1. calcium hafnium oxide (Ca2Hf3O8) in #12, [100], [010] shear strain component = +2.25%: r2SCAN+D3(BJ) computed band gap 4.73 eV
2. TiCoNiAl intermetallic in #47: EAM (force field) lowest optical phonon at the zone centre (negative if imaginary) -64.52 cm⁻¹
3. AlGeTe2 in #166: HSE06 lowest optical phonon at the zone centre (negative if imaginary) 48.11 cm⁻¹
4. iron nickel sulfide (FeNi3S4) in #215: optB88-vdW volume 16.7 Å³/atom
5. cesium potassium silver telluride (CsKAg2Te2) in #164: r2SCAN+D3(BJ) mean electron mass 0.11 m_e
6. copper magnesium indium selenide (Cu2MgIn2Se5) in #8: LDA volume 24.1 Å³/atom
7. Ge3Si in #156, under biaxial strain of +2% in the (0001) plane: N12-SX computed smallest direct gap 0.454 eV
8. Mg2In3 intermetallic in #166: HSE06 (remark: without LO-TO splitting) top optical phonon 226 cm-1
9. Hf2NiIr in Fm-3m: PBEsol volume 16.4 Å³/atom
10. antimony sulfide iodide (SbSI) in #156: r2SCAN+D3(BJ) volume 30.8 Å³/atom; vs expt.: SbSI (Pnma): volume = 29.49 Å³/atom (diffraction)
11. Ga3AlAs2Sb2 in #156: PET-OMat-S (machine-learned potential) volume 26.8 Å³/atom
12. lithium borocarbide (LiBC) in #187: LDA energy of formation -0.39 eV/atom
13. Rh3In intermetallic in #221: HISS lowest optical phonon at the zone centre (negative if imaginary) 145.6 cm⁻¹
14. tungsten molybdenum sulfide (WMo3S8) in #187, [1-100], [0001] shear strain component = +3.38%: HSE06+D3(BJ) computed band gap 1.21 eV
15. CsZnInBr2Cl4 in #5: DD-r2SCANH computed smallest direct gap 6.505 eV
16. cobalt platinum oxide (CoPt3O6) in #65, under an applied pressure of 4 GPa: MS1 (remark: not the ground state) net moment 0.30 μB/atom